| formula | space group | case | functional | remark | result | experiment |
|---|---|---|---|---|---|---|
| W3Mo | Ama2 | - | SevenNet-l3i5 (machine-learned potential) | - | cell volume per atom 16.3 Å³ per atom | - |
| tetragonal Li2BeSnS4 | I-4, No. 82 | - | GGA-PBEsol | - | harmonic mean of the directional hole effective masses 0.639 mₑ; polycrystalline shear modulus in the Voigt-Reuss-Hill approximation 21.77 GPa; VRH Young's modulus 56.46 GPa; C11 66.33 GPa; C12 29.66 GPa | - |
| monoclinic Ag2Au2SeS | Pm, No. 6 | - | r²SCAN | doubtful: the cell and its end members may not have kept one structure | ΔH_mix relative to AgAuS (P21/m) and AgAuSe (P21/m) 4.574 meV per atom | - |
| monoclinic BiScS3 | P2_1/m, No. 11 | lattice parameters set to BiInS3 values | GGA-PBEsol | - | calculated minimum direct band gap 1.566 eV | - |
| tetragonal trimanganese silicide (Mn3Si) | P4/mmm, No. 123 | - | LDA | - | net spin moment 0.00 μB/atom | - |
| tetragonal VMn2 | I4/mmm, No. 139 | - | HISS | - | bulk modulus B 259 GPa | - |
| LaNi2Ga2 | I4/mmm | - | HSE06 | - | formation energy -0.55 eV/atom | - |
| monoclinic Sr2Lu2Cu2Se3S3 | Cm, No. 8 | -1.5% uniaxial strain parallel to [010] | PET-MAD-S 1.6 (machine-learned potential) | - | cell volume per atom 22.2 Å³ per atom | - |
| Ga2Al2As3Sb | Cmm2 | +3% uniaxial strain along [010] | r²SCAN | without LO-TO splitting | maximum zone-center phonon frequency (no LO-TO splitting) 355 cm^-1 | - |
| ZnV2O6 | Amm2 | - | r2SCAN+D3(BJ) | - | static relative permittivity 13.2 | ZnV2O6 (C2/m): static permittivity 14.6 (polycrystal, microwave dielectric measurement) |
| cubic HfPtNiZn | F-43m, No. 216 | - | r²SCAN | - | formation energy -0.68 eV/atom | - |
| tetragonal BaYTe2F | P4/mmm, No. 123 | - | LDA | - | formation energy -2.32 eV/atom | - |
| trigonal calcium metatantalate (CaTa2O6) | P-31m, No. 162 | - | r²SCAN | - | bulk modulus B 116 GPa | - |
| rhombohedral Pb4CdS5 | R-3m, No. 166 | lattice parameters set to Pb4CdSe5 values | GGA-PBEsol | - | average nearest-neighbor distance 2.984 Å; avg. NN distance at the S site (6 neighbors) 3.005 Å | - |
| rhombohedral CsYTeSe | R3m, No. 160 | - | evGW0@PBEsol | - | calculated minimum direct band gap 3.005 eV | - |
| tetragonal Mn2PtGe | P4/mmm, No. 123 | -1.2% uniaxial strain parallel to [100] | HSE06 | - | cell volume per atom 15.6 Å³ per atom | - |
| orthorhombic Li3RhO4 | Cmmm, No. 65 | - | AM05+SOC | not the ground state | net spin moment 0.23 μB/atom | - |
| tetragonal Au2ZnSiO4 | I-4, No. 82 | lattice parameters set to Ag2ZnSiO4 values | r²SCAN | - | average nearest-neighbor distance 1.861 Å; avg. NN distance at the Au site (4 neighbors) 2.401 Å | - |
| Sc2TiN3 | I4/mmm | - | GGA-PBEsol | - | C33 500.1 GPa; C44 180.8 GPa; isotropic Poisson ratio (VRH) 0.191; isotropic aggregate VP 10.07 km/s; isotropic aggregate VS 6.223 km/s; elastic-constant Debye temperature TD 935.1 K | - |
| trigonal Ge2Sn3S4Se6 | P3m1, No. 156 | - | r2SCAN+D3(BJ) | without LO-TO splitting | maximum zone-center phonon frequency (no LO-TO splitting) 353 cm^-1 | - |
| tetragonal La2ScCu | P4mm, No. 99 | lattice parameters set to La2ScAg values | vdW-DF | - | calculated band-gap energy 0.00 eV | - |
| ZnSiN2 | R-3m | - | HSE06 | - | calculated band-gap energy 3.71 eV | - |
| orthorhombic Hg2ZnSe3 | Imm2, No. 44 | - | CAM-B3LYP | - | calculated band-gap energy 2.77 eV | - |
| monoclinic HfZr2Se5S | Cm, No. 8 | - | LDA | doubtful: it includes the strain energy of another functional's geometry | formation energy -1.39 eV/atom | - |
| rhombohedral Zn2STe | R3m, No. 160 | ε_biax = +1% in the (10-10) plane | GGA-PBEsol | - | cell volume per atom 23.7 Å³ per atom | - |
| tetragonal Ba4Zr3O10 | I4/mmm, No. 139 | - | HSE06 | - | formation energy -3.33 eV/atom | - |
| MgTiIrGa | F-43m | - | SCAN | - | formation energy -0.74 eV/atom | - |
| CaRhAg | Imma | - | MACE-MPA-0 (machine-learned potential) | without LO-TO splitting | maximum zone-center phonon frequency (no LO-TO splitting) 203 cm^-1 | - |
| Mo3Cr | Immm | +2% biaxial strain in the (001) plane, other dimensions held | SevenNet-0 (machine-learned potential) | doubtful: it relaxed to a cell whose proportions differ from the given one's by over 8%; without LO-TO splitting | maximum zone-center phonon frequency (no LO-TO splitting) 202 cm^-1 | - |
| orthorhombic La2Zr2BiPb | Imma, No. 74 | - | GGA-PBEsol | - | N(E) within ~0.4 eV of EF 1.134 states/eV per atom; polycrystalline shear modulus in the Voigt-Reuss-Hill approximation 23.72 GPa; VRH Young's modulus 63.75 GPa; highest zone-center phonon frequency of the computed cell 193.7 cm^-1; ΔH_mix relative to LaZrBi (P4/nmm) and LaZrPb (P4/nmm) -3.858 meV per atom; isotropic Poisson ratio (VRH) 0.344 | - |
| In2Al2P3As | P-4m2 | on the lattice of In2Ga2P3As | r²SCAN | - | average nearest-neighbor distance 2.458 Å; avg. NN distance at the Al site (4 neighbors) 2.401 Å | - |
| tetragonal HfAgZn4 | P4/mmm, No. 123 | - | WC | - | N(E) within ~0.2 eV of EF 0.365 states/eV per atom | - |